Relaxed structures from a DFT study of Sc on As's site in As2Te3 (C2/m)

They can include metastable forms and reference structures, such as a clean host or a free molecule. Learned potentials proposed many of the starting structures, and made any amorphous part.

A periodic cell (As19ScTe30), relaxed in r2SCAN+rVV10:
50
Lattice="-0.8559 0 9.9521 7.3066 -10.0542 0.0239 7.3066 10.0542 0.0239" pbc="T T T"
Te 5.45 -5.969 0.355
Te 5.317 -1.971 0.396
Te 12.817 0.002 0.361
Te 5.319 1.98 0.395
Te 5.451 5.975 0.357
As 10.165 -4.077 1.368
As 10.164 4.082 1.371
As 10.331 0.001 1.464
As 2.767 -1.953 1.577
As 2.769 1.959 1.572
Te 7.549 -3.943 2.697
Te 7.616 0.003 2.686
Te 7.551 3.95 2.704
Te 7.452 -8.046 2.92
Te 7.452 8.052 2.929
Te 3.621 -4.024 3.382
Te 11.072 -2.021 3.405
Te 3.487 0.003 3.435
Te 11.074 2.024 3.407
Te 3.621 4.029 3.378
As 8.43 -5.954 4.246
As 8.583 -1.979 4.216
As 8.586 1.982 4.219
As 8.431 5.959 4.254
Sc 1.079 0.005 4.933
As 12.337 0.006 5.544
As 5.336 -5.977 5.687
As 5.205 -1.987 5.677
As 5.206 1.992 5.678
As 5.342 5.986 5.692
Te 2.659 -2.014 6.51
Te 2.661 2.022 6.512
Te 10.195 -3.99 6.585
Te 10.191 3.994 6.588
Te 9.999 0.002 6.687
Te 6.375 -8.148 6.979
Te 6.375 8.155 6.983
Te 6.221 0.002 7.147
Te 6.295 -3.922 7.168
Te 6.3 3.924 7.169
As 3.602 -4.045 8.624
As 10.943 -1.994 8.579
As 10.942 2 8.581
As 3.605 4.052 8.622
As 3.493 0.002 8.713
Te 8.377 -5.991 9.62
Te 8.463 -1.974 9.607
Te 8.462 1.977 9.608
Te 8.373 5.992 9.622
Te 0.973 0 9.688

A periodic cell (As19ScTe30, charge -2), relaxed in r2SCAN+rVV10:
50
Lattice="-0.8559 0 9.9521 7.3066 -10.0542 0.0239 7.3066 10.0542 0.0239" pbc="T T T"
Te 5.407 -6.022 0.357
Te 5.334 -2 0.402
Te 12.737 0.006 0.39
Te 5.335 2.003 0.404
Te 5.408 6.028 0.355
As 10.084 -4.125 1.32
As 10.081 4.129 1.322
As 10.287 0.001 1.525
As 2.767 -1.916 1.568
As 2.768 1.921 1.569
Te 7.462 -3.988 2.654
Te 7.51 0.001 2.668
Te 7.459 3.99 2.651
Te 7.449 -8.163 2.97
Te 7.45 8.177 2.967
Te 3.544 -4.021 3.389
Te 10.964 -2.04 3.402
Te 3.551 0.001 3.391
Te 10.962 2.045 3.401
Te 3.552 4.026 3.387
As 8.359 -5.978 4.196
As 8.454 -2.007 4.161
As 8.452 2.012 4.16
As 8.351 5.988 4.191
Sc 1.156 0.006 5.014
As 12.232 0.007 5.429
As 5.54 -5.967 5.809
As 5.361 -2.002 5.793
As 5.361 1.998 5.792
As 5.543 5.972 5.807
Te 10.327 -4.008 6.512
Te 2.786 -2.011 6.517
Te 2.787 2.016 6.518
Te 10.323 4.012 6.513
Te 9.924 0.004 6.669
Te 6.432 -8.38 6.922
Te 6.439 8.397 6.915
Te 6.401 -3.946 7.278
Te 6.286 0.002 7.259
Te 6.404 3.951 7.27
As 3.637 -4.076 8.628
As 10.871 -1.985 8.567
As 10.868 1.993 8.568
As 3.644 4.078 8.628
As 3.534 0.001 8.702
Te 8.369 -6.038 9.564
Te 8.393 -1.985 9.598
Te 8.389 1.987 9.598
Te 8.363 6.04 9.564
Te 0.987 0 9.667

A periodic cell (As19ScTe30, charge -1, net moment 1 μB), relaxed in r2SCAN+rVV10:
50
Lattice="-0.8559 0 9.9521 7.3066 -10.0542 0.0239 7.3066 10.0542 0.0239" pbc="T T T"
Te 5.418 -5.996 0.364
Te 5.301 -1.973 0.413
Te 12.78 0.005 0.384
Te 5.305 1.982 0.413
Te 5.422 6.004 0.37
As 10.117 -4.098 1.344
As 10.113 4.103 1.346
As 10.328 0 1.507
As 2.744 -1.931 1.589
As 2.746 1.941 1.583
Te 7.485 -3.959 2.666
Te 7.557 0.003 2.66
Te 7.487 3.963 2.676
Te 7.423 -8.108 2.944
Te 7.42 8.116 2.947
Te 3.56 -4.017 3.386
Te 10.998 -2.036 3.406
Te 3.484 0.004 3.411
Te 11.002 2.037 3.406
Te 3.558 4.024 3.385
As 8.365 -5.959 4.212
As 8.498 -1.989 4.179
As 8.505 1.991 4.183
As 8.366 5.968 4.216
Sc 1.09 0.005 4.984
As 12.311 0.006 5.51
As 5.313 -1.98 5.747
As 5.318 1.986 5.749
As 5.464 -5.95 5.768
As 5.476 5.958 5.775
Te 10.286 -4.002 6.545
Te 2.745 -2.017 6.516
Te 2.749 2.027 6.514
Te 10.276 4.006 6.547
Te 9.971 0.001 6.671
Te 6.414 -8.259 6.961
Te 6.419 8.274 6.965
Te 6.349 -3.91 7.249
Te 6.268 0.001 7.235
Te 6.357 3.914 7.255
As 3.608 -4.049 8.643
As 10.911 -1.993 8.576
As 10.905 2 8.575
As 3.613 4.058 8.644
As 3.492 0.004 8.701
Te 8.358 -6.011 9.588
Te 8.438 -1.98 9.6
Te 8.433 1.983 9.602
Te 8.354 6.015 9.592
Te 0.973 0.002 9.679

A periodic cell (As19ScTe30), relaxed in r2SCAN+rVV10 with forces of up to 0.17 eV/Å left:
50
Lattice="-0.8559 0 9.9521 7.3066 -10.0542 0.0239 7.3066 10.0542 0.0239" pbc="T T T"
Te 5.392 -6.084 0.369
Te 5.488 -2.036 0.358
Te 5.49 2.035 0.354
Te 5.394 6.085 0.368
Te 12.69 0.001 0.467
As 10.156 -3.978 1.417
As 2.947 -2.01 1.433
As 10.174 -0.001 1.431
As 2.949 2.012 1.429
As 10.153 3.978 1.415
Te 7.362 -0.001 2.61
Te 7.45 -4.087 2.707
Te 7.447 4.086 2.709
Te 7.565 -8.019 2.875
Te 7.564 8.018 2.873
Te 3.731 -4.066 3.412
Te 3.733 -0.002 3.418
Te 10.839 1.994 3.45
Te 3.734 4.064 3.412
Te 10.839 -1.998 3.454
As 8.329 -2.005 4.138
As 8.329 2.002 4.137
As 8.588 -6.028 4.342
As 1.262 -0.001 4.306
As 8.584 6.027 4.342
As 5.09 -2.095 5.622
As 5.093 2.091 5.629
As 5.301 -6.054 5.766
As 12.672 0.002 5.801
As 5.301 6.055 5.766
Te 2.644 -2.062 6.598
Te 10.19 0 6.591
Te 2.644 2.058 6.594
Te 10.145 -3.967 6.652
Te 10.146 3.966 6.652
Te 6.168 -0.005 7.017
Te 6.266 -3.993 7.176
Te 6.266 3.995 7.178
Te 6.333 -8.046 7.281
Te 6.333 8.046 7.28
Sc 3.61 -0.002 8.452
As 3.607 -4.121 8.602
As 10.911 -1.963 8.582
As 10.912 1.965 8.582
As 3.61 4.122 8.6
Te 8.383 -1.984 9.592
Te 8.382 1.977 9.591
Te 8.392 -6.025 9.658
Te 8.388 6.02 9.656
Te 1.083 -0.003 9.754

A periodic cell (As19ScTe30, charge -2), relaxed in r2SCAN+rVV10:
50
Lattice="-0.8559 0 9.9521 7.3066 -10.0542 0.0239 7.3066 10.0542 0.0239" pbc="T T T"
Te 5.334 -6.091 0.432
Te 5.448 -2.017 0.392
Te 5.451 2.019 0.39
Te 5.335 6.092 0.432
Te 12.611 0.001 0.535
As 10.085 -4.018 1.448
As 2.923 -1.999 1.426
As 10.058 0.001 1.444
As 2.924 2.001 1.421
As 10.085 4.018 1.449
Te 7.246 -0.003 2.638
Te 7.317 -4.113 2.671
Te 7.321 4.108 2.677
Te 7.465 -8.027 2.786
Te 7.464 8.023 2.79
Te 3.6 -4.098 3.361
Te 3.637 -0.002 3.417
Te 3.6 4.097 3.359
Te 10.719 -2.003 3.466
Te 10.721 1.999 3.464
As 8.202 -2.039 4.118
As 8.205 2.04 4.12
As 1.149 0.002 4.217
As 8.437 -6.037 4.267
As 8.438 6.039 4.272
As 5.34 -2.178 5.803
As 5.343 2.163 5.811
As 5.477 -6.14 5.905
As 12.825 -0.005 5.932
As 5.481 6.131 5.904
Te 10.266 -3.97 6.627
Te 2.797 -2.08 6.575
Te 10.297 -0.001 6.558
Te 2.797 2.078 6.573
Te 10.264 3.969 6.627
Te 6.318 -0.002 7.056
Te 6.395 -4.056 7.311
Te 6.399 4.061 7.314
Te 6.443 -8.071 7.417
Te 6.444 8.069 7.418
Sc 3.696 0.001 8.418
As 3.62 -4.15 8.615
As 10.873 -1.951 8.625
As 10.873 1.947 8.626
As 3.626 4.149 8.616
Te 8.378 -6.025 9.621
Te 8.332 -1.982 9.558
Te 8.33 1.977 9.559
Te 8.374 6.02 9.623
Te 1.095 -0.003 9.695

A periodic cell (As19ScTe30), relaxed in HSE06:
50
Lattice="-0.8559 0 9.9521 7.3066 -10.0542 0.0239 7.3066 10.0542 0.0239" pbc="T T T"
Te 5.46 -2.047 0.337
Te 5.462 2.047 0.335
Te 5.377 -6.076 0.361
Te 5.38 6.077 0.361
Te 12.673 -0.001 0.457
As 10.174 -3.966 1.417
As 2.97 -2.015 1.43
As 10.181 0.001 1.429
As 2.97 2.017 1.426
As 10.17 3.966 1.414
Te 7.381 -0.001 2.588
Te 7.464 -4.077 2.69
Te 7.461 4.075 2.689
Te 7.599 -8.027 2.868
Te 7.598 8.026 2.868
Te 3.723 -4.086 3.414
Te 10.834 -1.99 3.437
Te 3.757 -0.003 3.399
Te 10.834 1.986 3.436
Te 3.726 4.082 3.412
As 8.333 -1.998 4.112
As 8.333 1.995 4.111
As 8.58 -6.02 4.313
As 1.31 -0.001 4.292
As 8.577 6.017 4.313
As 5.075 -2.101 5.618
As 5.078 2.099 5.62
As 5.279 -6.059 5.781
As 12.677 0.001 5.841
As 5.28 6.059 5.781
Te 2.646 -2.061 6.602
Te 10.205 -0.001 6.614
Te 2.647 2.058 6.6
Te 10.138 -3.966 6.671
Te 10.139 3.964 6.672
Te 6.106 -0.002 7
Te 6.24 -3.997 7.16
Te 6.241 3.996 7.161
Te 6.307 -8.039 7.301
Te 6.307 8.039 7.299
Sc 3.606 0 8.455
As 3.606 -4.134 8.615
As 10.906 -1.963 8.593
As 10.907 1.963 8.594
As 3.608 4.135 8.615
Te 8.409 -2.001 9.621
Te 8.409 1.996 9.62
Te 8.424 -6.032 9.68
Te 8.422 6.028 9.678
Te 1.074 -0.002 9.792

A periodic cell (As19ScTe30, charge -2), relaxed in HSE06:
50
Lattice="-0.8559 0 9.9521 7.3066 -10.0542 0.0239 7.3066 10.0542 0.0239" pbc="T T T"
Te 5.313 -6.082 0.436
Te 5.431 -2.02 0.369
Te 5.433 2.021 0.368
Te 5.313 6.083 0.437
Te 12.585 0.001 0.54
As 10.095 -4.029 1.442
As 2.94 -1.989 1.41
As 10.055 0.001 1.432
As 2.941 1.99 1.405
As 10.095 4.028 1.444
Te 7.26 -0.003 2.611
Te 7.335 -4.114 2.665
Te 7.338 4.108 2.669
Te 7.494 -8.033 2.785
Te 7.494 8.031 2.787
Te 3.595 -4.105 3.35
Te 3.595 4.104 3.349
Te 10.701 -1.997 3.445
Te 3.636 -0.001 3.395
Te 10.702 1.994 3.445
As 8.201 -2.026 4.089
As 8.204 2.025 4.09
As 8.446 -6.028 4.235
As 1.176 0.002 4.206
As 8.448 6.03 4.238
As 5.332 -2.203 5.822
As 5.336 2.19 5.829
As 5.474 -6.141 5.931
As 5.476 6.133 5.93
As 12.823 -0.003 5.96
Te 10.277 -3.961 6.648
Te 2.822 -2.089 6.58
Te 10.31 -0.001 6.586
Te 2.822 2.086 6.578
Te 10.276 3.958 6.648
Te 6.264 -0.003 7.049
Te 6.369 -4.073 7.327
Te 6.373 4.078 7.329
Te 6.418 -8.078 7.432
Te 6.418 8.076 7.432
Sc 3.68 0 8.407
As 3.613 -4.154 8.63
As 10.866 -1.952 8.644
As 10.866 1.948 8.645
As 3.619 4.152 8.63
Te 8.402 -6.029 9.627
Te 8.349 -1.986 9.569
Te 8.349 1.982 9.57
Te 8.398 6.025 9.629
Te 1.105 -0.003 9.703

A periodic cell (As19ScTe30), relaxed in DD-RSH-CAM with forces of up to 0.11 eV/Å left:
50
Lattice="-0.8559 0 9.9521 7.3066 -10.0542 0.0239 7.3066 10.0542 0.0239" pbc="T T T"
Te 5.488 -2.039 0.327
Te 5.489 2.039 0.326
Te 5.391 -6.085 0.368
Te 5.393 6.086 0.367
Te 12.688 0 0.477
As 10.16 -3.943 1.415
As 2.964 -2.029 1.435
As 10.169 -0.001 1.437
As 2.965 2.03 1.433
As 10.157 3.943 1.412
Te 7.374 -0.001 2.572
Te 7.453 -4.081 2.677
Te 7.45 4.081 2.678
Te 7.625 -8.03 2.885
Te 7.624 8.027 2.886
Te 3.746 -4.09 3.438
Te 3.807 -0.002 3.409
Te 3.748 4.087 3.437
Te 10.822 -1.986 3.458
Te 10.821 1.982 3.454
As 8.306 -2.002 4.117
As 8.304 2.001 4.116
As 8.587 -6.016 4.336
As 1.355 -0.002 4.331
As 8.585 6.011 4.337
As 5.031 -2.093 5.569
As 5.034 2.092 5.574
As 5.269 -6.059 5.762
As 12.707 0 5.841
As 5.27 6.059 5.763
Te 2.603 -2.067 6.592
Te 10.225 -0.001 6.612
Te 2.602 2.066 6.59
Te 10.127 -3.959 6.678
Te 10.126 3.957 6.679
Te 6.098 -0.002 6.979
Te 6.224 -3.989 7.133
Te 6.224 3.989 7.134
Te 6.312 -8.03 7.32
Te 6.314 8.03 7.319
Sc 3.592 0 8.441
As 3.627 -4.134 8.611
As 10.928 -1.952 8.594
As 10.929 1.954 8.594
As 3.63 4.135 8.612
Te 8.398 -1.989 9.605
Te 8.397 1.983 9.604
Te 8.421 -6.029 9.68
Te 8.418 6.025 9.679
Te 1.081 -0.003 9.799

A periodic cell (As19ScTe30, charge -2), relaxed in DD-RSH-CAM:
50
Lattice="-0.8559 0 9.9521 7.3066 -10.0542 0.0239 7.3066 10.0542 0.0239" pbc="T T T"
Te 5.324 -6.084 0.439
Te 5.442 -2.018 0.374
Te 5.444 2.02 0.372
Te 5.324 6.085 0.441
Te 12.595 0.001 0.55
As 10.079 -4.023 1.442
As 2.927 -1.999 1.425
As 10.042 0.001 1.442
As 2.928 2 1.42
As 10.08 4.022 1.444
Te 7.244 -0.003 2.607
Te 7.317 -4.119 2.655
Te 7.321 4.114 2.659
Te 7.492 -8.031 2.78
Te 7.493 8.028 2.782
Te 3.604 -4.105 3.358
Te 3.644 -0.001 3.409
Te 3.604 4.104 3.356
Te 10.698 -1.999 3.457
Te 10.698 1.996 3.457
As 8.182 -2.031 4.095
As 8.185 2.03 4.097
As 8.442 -6.026 4.25
As 1.171 0.002 4.219
As 8.443 6.028 4.253
As 5.333 -2.193 5.805
As 5.337 2.18 5.813
As 5.489 -6.135 5.92
As 5.492 6.126 5.919
As 12.845 -0.003 5.951
Te 10.279 -3.961 6.634
Te 2.806 -2.085 6.577
Te 10.319 0 6.564
Te 2.806 2.083 6.574
Te 10.278 3.958 6.634
Te 6.282 -0.004 7.052
Te 6.381 -4.058 7.333
Te 6.384 4.063 7.335
Te 6.431 -8.072 7.441
Te 6.432 8.069 7.441
Sc 3.681 0.001 8.41
As 3.625 -4.15 8.626
As 10.879 -1.951 8.639
As 10.879 1.947 8.639
As 3.63 4.148 8.625
Te 8.39 -6.027 9.62
Te 8.339 -1.987 9.56
Te 8.339 1.982 9.562
Te 8.386 6.022 9.621
Te 1.099 -0.003 9.696
